[DFT-PBEsol] MnFe2Si (Fm-3m), +1% biaxial strain in the (001) plane: volume = 10.6 Å³ per atom [experiment: unstrained MnFe2Si (Fm-3m): volume = 10.92 Å³/atom (diffraction)]
[WC] Li4S4Ti (I-42m): volume = 20.3 Å³ per atom
[DFT (r2SCAN)] Mg2SrUO6 (R-3): volume = 13.9 Å³ per atom
[DFT (r2SCAN)] Ag2Au6InSb (C2): volume = 18.7 Å³ per atom
[EAM (force field)] Co6Ta7 μ phase, at 1.5 GPa: volume = 14.5 Å³ per atom
[PET-OMat-S (machine-learned potential)] cadmium(II) telluride (R3m): volume = 36.4 Å³ per atom [experiment: CdTe (F-43m): volume = 34.01 Å³/atom (diffraction)]
[DFT (r2SCAN)] Ge4IrPd2 (P-1), +1% uniaxial strain along [001]: volume = 16.7 Å³ per atom
[DFT (r2SCAN)] AlF6La (Fm-3m), +1% uniaxial strain along [110]: volume = 17.8 Å³ per atom
[r²SCAN+D3(BJ)] Nb3Se10V (Pm), -1% biaxial strain in the (001) plane: volume = 25.4 Å³ per atom
[SevenNet-0 (machine-learned potential)] La2Ni4GeSb3 (P-4m2): volume = 19.6 Å³ per atom
[HISS] Mo3Mg (Pm-3n): volume = 15.4 Å³ per atom
[vdW-DF2] Bi2Zn (P-3m1): volume = 34.0 Å³ per atom
[CHGNet 0.3.0 (machine-learned potential)] Fe2GeNi3 (P-3m1), at 1.5 GPa: volume = 11.5 Å³ per atom
[rev-vdW-DF2] Al2NP (Pmma): volume = 14.5 Å³ per atom
[DFT (r2SCAN)] Bi2Hf6Zn (P-62m): volume = 21.8 Å³ per atom
[SevenNet-0 (machine-learned potential)] Co5CuIn6 (Cmmm): volume = 15.5 Å³ per atom
[PBEsol+D3(BJ)] BeCaHSb (P3m1): volume = 15.9 Å³ per atom
[rev-vdW-DF2] GaInS3 (Cmc2_1), +1.2% biaxial strain in the (010) plane: volume = 22.8 Å³ per atom
[DFT (r2SCAN)] Zn8Sn (I4/mmm): volume = 15.9 Å³ per atom
[DFT (r2SCAN)] Co9Hf2Ta (R-3m), +1.5% biaxial strain in the (0001) plane: volume = 12.5 Å³ per atom
[MACE-MPA-0 (machine-learned potential)] Fe2Pd5 (C2/c), -0.8% uniaxial strain along [010]: volume = 14.7 Å³ per atom
[PET-OMat-S (machine-learned potential)] WCu8 (I4/mmm): volume = 12.5 Å³ per atom
[DFT (r2SCAN)] CdK2Se4Si (I-42m): volume = 32.2 Å³ per atom
[HSE06+D3(BJ)] 1T-titanium(IV) telluride, -1% uniaxial strain along [11-20]: volume = 24.3 Å³ per atom [experiment: unstrained TiTe2 (P-3m1): volume = 26.76 Å³/atom (diffraction)]